Calculated properties

- ScNbO4 (space group No. 30), Ge_Nb defect, site fraction 1/8: B3LYP calculated max. energy gap near EF 4.147 eV, calculated occupied-unoccupied gap 0.705 eV, net spin magnetic moment per cell 1 μ_B, largest on-site spin moment 0.321 μ_B [experiment: undoped ScNbO4 (monoclinic wolframite-type, P2/c): band gap 4.8 eV (powder, UV-vis diffuse reflectance)]
- CdZn3Se2Te2 (space group No. 25), neutral V_Cd defect, 32-atom cell, μi = μi(pure element): SevenNet-0 (machine-learned potential) E_f 1.61 eV
- TaNi4Cu (space group No. 216), neutral V_Cu defect, supercell of 24 atoms: HSE06 electronic density of states near the Fermi level (within about 0.4 eV) 0.469 states/eV per atom
- Sr2AuGa4Ge3 (space group No. 115), neutral Xe_i defect, supercell of 40 atoms: r²SCAN+SOC electronic density of states near the Fermi level (within about 0.4 eV) 0.273 states/eV per atom
- HgZn2Se2Te(11-20) slab (space group No. 156), thickness t = 6.3 Å: PBEsol ionization potential 5.43 eV
- Cr2B, (010) film, thickness ≈ 7 Å: r2SCAN electronic density of states near the Fermi level (within about 0.2 eV) 1.035 states/eV per atom
- NiCu4 (space group I4/m): HSE06 (remark: doubtful: it includes the strain energy of another functional's geometry) formation energy per atom 0.06 eV per atom
- HfCr2Al5 (space group C2/m), neutral Hf-on-Al antisite (next to 8 Al and 4 Hf), 32-atom cell: r2SCAN average outward displacement of the defect's nearest neighbors 0.034 Å, greatest distance moved by any host atom 0.098 Å
- Mg3La3AuIn2 (space group No. 189): PET-OMat-S (machine-learned potential) Voigt–Reuss–Hill shear modulus 20.38 GPa, VRH-averaged elastic modulus E 53.59 GPa, elastic stiffness coefficient c11 66.37 GPa, elastic stiffness coefficient c12 32.28 GPa, elastic stiffness coefficient c13 42.43 GPa, elastic stiffness coefficient c33 69.03 GPa
- Fr3FeF6 (space group Fm-3m), (110) surface, 13.5 Å film: r²SCAN+rVV10 CBM depth below vacuum 2.95 eV
- Ti3In (space group Fm-3m), (110) surface, 9.3 Å film: PBEsol (remark: doubtful: the cells may differ in a second way, such as a distortion that only some of them made, so their differences needn't come from the stated change) net magnetic moment μ 0.14 Bohr magnetons per atom
- InSbS (space group No. 12): B1WC calculated max. energy gap near EF 1.679 eV, calculated occupied-unoccupied gap 1.679 eV
- SrIn6Ga2 (space group No. 123): HSE06 electronic density of states near the Fermi level (within about 0.4 eV) 0.377 states/eV per atom
- HfTa4C5(001) slab (space group No. 139), thickness t = 11.2 Å: r2SCAN E_vac − EF 3.53 eV
- MnSc2FeO6 (space group No. 148): PBEsol (remark: not the ground state) net magnetic moment μ 0.70 Bohr magnetons per atom
- CaBi2O4(010) slab (space group No. 43), thickness t = 14.9 Å: PBEsol ionization potential 4.72 eV